Calculated properties

* Au3In2Ag [C2/m], at 6 GPa: r2SCAN (remark: doubtful: two programs disagree under PBEsol) maximum first-shell bond length around gold 3.501 Å, relative volume variation -6.669 %
* tin dioxide [I4/m, No. 87], uniaxial [001] strain of +0.8%: PET-OMat-S (machine-learned potential) average volume per atom 15.8 Å³/atom [experiment: unstrained SnO2 (P42/mnm): volume 11.92 Å³/atom (diffraction)]